First-principles data

Calculations on an O atom occupying a C lattice site (OC) (next to 3 Ge and 1 Si) in GeSi3C in P1, no. 1 (1/6 substitution) with r²SCAN (remark: doubtful: it includes the strain energy of another functional's geometry) yield a substitutional energy of -2.56 eV. As measured, bulk SiO2 (P42/mnm) has an optical gap of 8.75 eV (single crystal, 290 K, optical absorption threshold). Calculations on the (001) facet of α-cristobalite SiO2 (10.6-Å-thick slab) with vdW-DF-cx yield a calculated minimum direct band gap of 3.632 eV. Calculations on a neutral missing S atom (VS) (site 2 of 6) in WTaS3Se in P3m1, no. 156 (relative to the pure elements, supercell of 36 atoms) with PET-MAD-S 1.6 (machine-learned potential) (remark: doubtful: it includes the strain energy of another functional's geometry) yield a ΔEf of 3.69 eV. Experiment gives Si3N4 (amorphous) an electron affinity of 2.1 eV. With PBE, we obtain for the (0001) facet of β-Si3N4 in P63/m, no. 176 (4.4-Å-thick slab) an EA of 4.65 eV. Calculations on SnGeSSe in Pmc21 with HSE06@PBE yield a calculated band-gap energy of 0.95 eV. Calculations on Au2SiP2 in Cmcm with PET-MAD-S 1.6 (machine-learned potential) yield an atomic volume of 19.7 Å^3/atom. As measured, CdSnAs2 (I-42d) has a = 6.092 Å (chalcopyrite, X-ray diffraction). Calculations on chalcopyrite CdSnAs2 with r²SCAN yield a lattice parameter along the a axis of 6.146 angstrom and a lattice parameter c of 12.03 angstrom. With rSCAN, we obtain for MoW2Fe3Ge2 in Pmmm (remark: doubtful: it includes the strain energy of another functional's geometry) an enthalpy of mixing ΔH_mix from the Pmmm end members Mo3Fe3Ge2 and W3Fe3Ge2 of 11.28 meV per atom. Calculations on Lu2Se3 in Immm, no. 71 with PBEsol yield an atomic volume of 26.4 Å^3/atom. With MACE-MPA-0 (machine-learned potential), we obtain for Ti3CN2 in P21/m a formation energy of -1.51 eV per atom. With PBEsol, we obtain for PbCdSnSe3 in Cm, no. 8 a mean Se–neighbor distance (6 nearest neighbors) of 2.954 angstrom. Calculations on zinc blende CdTe with PBE yield a highest Γ-point phonon frequency of the simulation cell of 138.0 cm⁻¹. Calculations on a Ga atom occupying an Al lattice site (GaAl) (next to 3 Al and 3 Mg) in BaMg2Al2 in Cm, no. 8 (1/12 substitution) with PET-OMat-S (machine-learned potential) yield a substitutional energy of -0.43 eV. With PBE, we obtain for a B atom occupying a Si lattice site (BSi) in SiC in I-4m2, no. 119 (biaxial ε∥ = +1% on (001), 12.5% B) a lattice parameter along the a axis of 3.133 angstrom, a lattice parameter c of 4.236 angstrom, a ⟨dNN⟩ (dopant site, 4-fold coordination) of 1.788 angstrom and a per-atom volume change ΔV/V0 of -2.777 %. With PBEsol, we obtain for TaNbCP in P-6m2 a DOS near EF (about ±0.4 eV) of 0.472 states/eV per atom. With PBE, we obtain for a neutral missing Te atom (VTe) (site 1 of 3) in 1T'-TaTe2 in C2/m, no. 12 (Te-rich limit, 27-atom supercell) (remark: doubtful: it includes the strain energy of another functional's geometry) a ΔEf of 2.08 eV. Calculations on neutral antisite Te on the Se sublattice (TeSe) in ordered CdSe0.5Te0.5 in R3m, no. 160 (simulation box of 28 atoms) with PBE0@PBE yield a calculated largest spacing between adjacent energy levels near the Fermi level of 1.842 eV and a calculated gap between the highest occupied and lowest unoccupied levels of 1.842 eV. Calculations on the (001) surface of rutile GeO2 in P42/mnm (4.3 Å film) with LDA yield an EA of 6.62 eV. Measurements on bulk TaNO (P21/c) find a band gap of 2.4 eV. With HSE06@PBE, we obtain for the (001) facet of beta-TaNO (5.1-Å-thick slab) a calculated band-gap energy of 3.06 eV. With rVV10, we obtain for the (001) facet of ε-Ti2N in P42/mnm, no. 136 (4.5-Å-thick slab) a vacuum work function of 3.78 eV. When TiO2 (rutile, P42/mnm) is measured, the mean surface energy is 2.2 J/m² (surface enthalpy). With r²SCAN, we obtain for the (100) surface of TiO2(B) in C2/m (11.5 Å film) a surface energy per unit area of 0.88 J m-2. With rev-vdW-DF2, we obtain for a Bi atom occupying a Se lattice site (BiSe) in ordered MoSe0.5Te1.5 in P3m1, no. 156 (1/4 substitution) a lattice parameter along the a axis of 3.505 angstrom, a lattice parameter c of 13.72 angstrom, a ⟨dNN⟩ (dopant site, 3-fold coordination) of 2.827 angstrom and a per-atom volume change ΔV/V0 of 1.136 %. Calculations on ordered Si0.625Ge0.375 in P-43m, no. 215 with r²SCAN yield a formation energy of 0.02 eV per atom. With r2SCAN+rVV10, we obtain for TiNb2Al8 in C2/m a DOS near EF (about ±0.4 eV) of 0.419 states/eV per atom.